r2SCAN+U gives Rb2LiVF6 (Fm-3m) (remark: the magnetic order is undecided) a net moment of 0.2 μB per atom.
r2SCAN+rVV10 gives aluminum oxychloride (No. 59) an energy of formation of -2.7 eV per atom. In the lab, it shows a formation enthalpy of -794.8 kJ/mol, or -2.746 eV/atom (powder, 298 K, solution calorimetry).
HSEsol predicts that BiAgSCl2 (No. 63) has a volume of 24 Å³ per atom. Experiment gives it a volume of 24.02 Å³/atom (diffraction).
GGA-PBE gives Pb2Pd3S2 (No. 53) an energy of formation of -0.4 eV per atom.
r²SCAN predicts that VBN2 (No. 160) has a density of 5.05 g/cm³ and a cohesive energy of 6.05 eV/atom.
r²SCAN predicts that EuSiF6 (No. 148) has a bulk modulus of 17 GPa.
r2SCAN+rVV10 predicts that Pb2MgF6 (P3m1) has a density of 7.64 g/cm³, an energy above competing phases of 49 meV/atom and a cohesive energy of 4.46 eV/atom.
r²SCAN predicts that Co2CsF7 (No. 127) has an energy of formation of -2.4 eV per atom.